{"formula": "Cr2Tl", "sg": "I4/mmm", "xc": "DFT (LDA)", "density of states N(E) averaged over approximately EF ± 0.2 eV [states/eV per atom]": 0.914, "mean carrier speed at the Fermi energy [10⁵ m/s]": 3.088}
{"formula": "dhcp elemental iron", "sg": "P63/mmc, #194", "experiment": "Fe (Im-3m): volume 11.78 Å³/atom (diffraction)", "xc": "DFT (LDA)", "remark": "doubtful", "volume per atom [Å^3/atom]": 9.6}
{"formula": "NbSnH4", "sg": "R-3m, #166", "xc": "PET-OMat-S (machine-learned potential)", "lowest q = 0 optical phonon frequency ν_opt (minus sign if imaginary) [cm^-1]": -64.75}
{"formula": "SnGeO4", "sg": "Cmmm, #65", "case": "uniaxial strain ε = +3% along [100]", "xc": "DFT (LDA)", "lowest q = 0 optical phonon frequency ν_opt (minus sign if imaginary) [cm^-1]": 120.0}
{"formula": "marcasite-type OsP2", "sg": "Pnnm", "experiment": "formation enthalpy -31.5 kcal/mol (298 K)", "xc": "DFT-r2SCAN", "E_f [eV/atom]": -0.61}
{"formula": "elemental selenium (Se)", "sg": "Pmma, #51", "case": "(001) in-plane biaxial strain of +1.5%", "experiment": "unstrained Se (P3121): band gap 1.74 eV", "xc": "r²SCAN+D4", "theoretical band gap [eV]": 0.00}
{"formula": "LiInS2", "sg": "P3m1", "xc": "DFT-PBE", "me* [mₑ]": 0.19}
{"formula": "double perovskite barium yttrium niobate", "xc": "PET-OMAD-S (machine-learned potential)", "longitudinal sound velocity vl (polycrystalline) [km s⁻¹]": 6.279, "speed of sound (shear waves, polycrystal) [km s⁻¹]": 3.544, "Debye characteristic temperature from elastic data [K]": 476.9}
{"formula": "karrooite (magnesium dititanate)", "sg": "Cmcm, #63", "case": "+2% biaxial strain parallel to (100), zero out-of-plane strain", "xc": "SCAN", "remark": "doubtful", "mh* (harmonic average over directions) [mₑ]": 1.147}
{"formula": "FeTiTe4", "sg": "P2/m, #10", "xc": "rVV10", "density of states N(E) averaged over approximately EF ± 0.4 eV [states/eV per atom]": 0.782, "maximum spin magnetic moment on a single atom [Bohr magnetons]": 1.644}
{"formula": "Mg3Zn2O5", "sg": "R-3m", "case": "+1.5% uniaxial strain along [0001]", "xc": "SevenNet-l3i5 (machine-learned potential)", "E_strained − E_unstrained [meV/atom]": 1.642, "σ (uniaxial, tension positive) [GPa]": 3.607}
{"formula": "ReMoS2Se2", "case": "2D sheet, εyy = +4.5%, other strain components zero, y in-plane and ⊥ shortest lattice vector", "xc": "PBE+SOC", "remark": "doubtful", "workfunction [eV]": 4.85}